DFT results

Y2GaAlN4 (#10), lead replacing gallium, sublattice concentration 1/4
functional: PET-OMAD-S+D3(BJ) (machine-learned potential)
ΔE_sub: 2.97 eV

Ni3S4 (#141)
functional: LDA
density of states within about 0.4 eV of the Fermi energy: 0.608 states/eV per atom

InGa3Sb3As (#38), neutral copper interstitial, pure-element reservoirs, 32-atom supercell
functional: LDA
remark: doubtful: it includes the strain energy of another functional's geometry
formation energy: 1.05 eV

2H-MoTe2 (#194)
functional: rev-vdW-DF2
theoretical direct gap E_g,dir: 1.025 eV
measured: smallest direct gap 1.06 eV (spectroscopic ellipsometry)

Cr2GaC MAX phase(10-10) surface (#194), slab thickness = 4.9 Å
functional: MACE-MPA-0 (machine-learned potential)
specific surface energy: 2.38 J/m²

SnIrO4 (#109)
functional: GGA-PBEsol
cell parameter a: 6.541 Å
lattice parameter c: 6.420 Å

GaAl5PSb5 (Pm)
functional: vdW-DF-C09
reciprocal of the direction-averaged inverse hole effective mass: 0.150 m_0

Fe2Ni(10-10) surface (#164), slab thickness = 14.0 Å
functional: GGA-PBEsol
magnetization M: 2.02 Bohr magnetons per atom

Cd2Sn3O8(1 1 0) surface (#12), slab thickness = 10.9 Å
functional: PBE0@PBE
theoretical E_g: 3.34 eV

ZrMoS4 (#51)
functional: vdW-DF-cx
density of states within about 0.4 eV of the Fermi energy: 0.556 states/eV per atom

YInV2O8 (#82), neutral vanadium vacancy (site 2 of 2), 24-atom simulation cell
functional: GGA-PBEsol
remark: doubtful
theoretical widest band gap in the vicinity of the Fermi level: 0.997 eV

HfPtSe4 (#164), neutral copper interstitial, 24-atom simulation cell
functional: r2SCAN+rVV10
remark: doubtful
density of states within about 0.4 eV of the Fermi energy: 0.182 states/eV per atom